Computed values

Compound; Space group; Case; Theory; Remark; Result; measured
monoclinic Zn2NiSc3; C2/m, no. 12; Pd substitutional on Ni, substituted fraction x = 1/4; HISS; -; density of states N(E) averaged over approximately EF ± 0.4 eV 0.459 states/eV per atom; -
PdMgF4; -; film with its surfaces parallel to the (010) planes, ~13 Å thick ({110} of the parent tetragonal lattice), outermost F replaced by H; PBEsol+DMFT; -; "maximum long-time d-shell magnetic moment in the paramagnetic phase 1.902 μ_B; maximum equal-time d-shell moment 1.929 μ_B"; -
rhombohedral Al7As6Sb; R3m, no. 160; neutral Al vacancy (site 2 of 7), simulation box of 42 atoms; r2SCAN meta-GGA; -; "average nearest-neighbor outward relaxation at the defect site -0.502 angstrom; maximum host-atom displacement 2.052 angstrom"; -
tetragonal Mg4CsAs3; P4/mmm, no. 123; neutral As vacancy (8-fold site), simulation box of 32 atoms; TASK; doubtful; cell spin magnetic moment 1.004 μ_B; -
GaNiFe2 inverse Heusler alloy; -; -; r2SCAN meta-GGA; -; net spin moment 1.32 μB per atom; saturation moment per atom = 1.222 μB (inverse Heusler, Hg2CuTi type, SQUID magnetometry)
Sn4PtS8Se2; Cm; -; r2SCAN+D3(BJ); -; mean interlayer d-spacing 5.960 angstrom; -
tetragonal Ag2Ta3; I4/mmm, no. 139; (110) surface, 4.7 Å thick; HISS; doubtful; density of states N(E) averaged over approximately EF ± 0.2 eV 0.557 states/eV per atom; -
tetragonal CeSi2; I4_1/amd, no. 141; Al substitutional on Si, substituted fraction x = 1/20; r2SCAN meta-GGA; -; "lattice parameter a 4.108 angstrom; cell length c 14.15 angstrom; average of the 3 shortest interatomic distances from the doping site 2.396 angstrom; volume change per atom 0.708 %"; -